CuF3 (space group R-3) by r²SCAN+rVV10 → volume 12 Å³/atom
BiTeI (space group P63mc) by HSE06+D3 → volume 36 Å³/atom
Cs₂Hg (space group Fm-3m) by GGA-PBE → volume 70 Å³/atom
RhSn₄ (space group P3₁21) by r2SCAN meta-GGA → volume 23 Å³/atom
Ti₄InSnN₂ (space group P-6m2) by r2SCAN meta-GGA → volume 14 Å³/atom
Na₃BiMg₂O₆ (space group C2/m) by r2SCAN meta-GGA → volume 11 Å³/atom
Mn₂WMoO₆ (space group P1) by r²SCAN+U → volume 12 Å³/atom
K₃Co₂F₉ (space group P-3m1) by r2SCAN meta-GGA → volume 14 Å³/atom
CuFe2S6 (space group Pnnm) by GGA-PBE → volume 15 Å³/atom
BaV₂H₆ (space group Fd-3m) by r2SCAN meta-GGA → volume 11 Å³/atom
Fe₃(OH)Cl₅ (space group Cm) by r²SCAN+rVV10 → volume 18 Å³/atom
YMn₂O₅(OH) (space group P2₁) by r²SCAN+rVV10 → volume 10 Å³/atom
SmTeI (space group Pmmn) by GGA-PBE → volume 46 Å³/atom
NiMn₂WO₆ (space group R3) by GGA-PBE → volume 11 Å³/atom
Ba₂CdWO₆ (space group R-3) by PBE0 → volume 15 Å³/atom
CaPd₃Ga₂ (space group Imma), no spin by r2SCAN meta-GGA → volume 18 Å³/atom
SCl₄F₂ (space group I-4) by r²SCAN+D4 → volume 24 Å³/atom
KPaSe₃ (space group Pm-3m) by r²SCAN+rVV10 → volume 33 Å³/atom
Li₅CoNi₂Si₄ (space group P-3m1) by r2SCAN meta-GGA → volume 12 Å³/atom
GdHSe (space group P-6m2) by GGA-PBE → volume 17 Å³/atom
TlNiO₃ perovskite (space group P2₁/c) by r²SCAN+U → volume 11 Å³/atom; vs lab value: volume = 10.66 Å³/atom (diffraction)
Ti₄Nb₉ (space group I4/m) by r2SCAN meta-GGA → volume 18 Å³/atom
CoRuI₅ (space group C2/m) by r²SCAN+U+rVV10 → volume 32 Å³/atom
CaFe₂PdO₆ (space group C2/c) by r2SCAN meta-GGA → volume 12 Å³/atom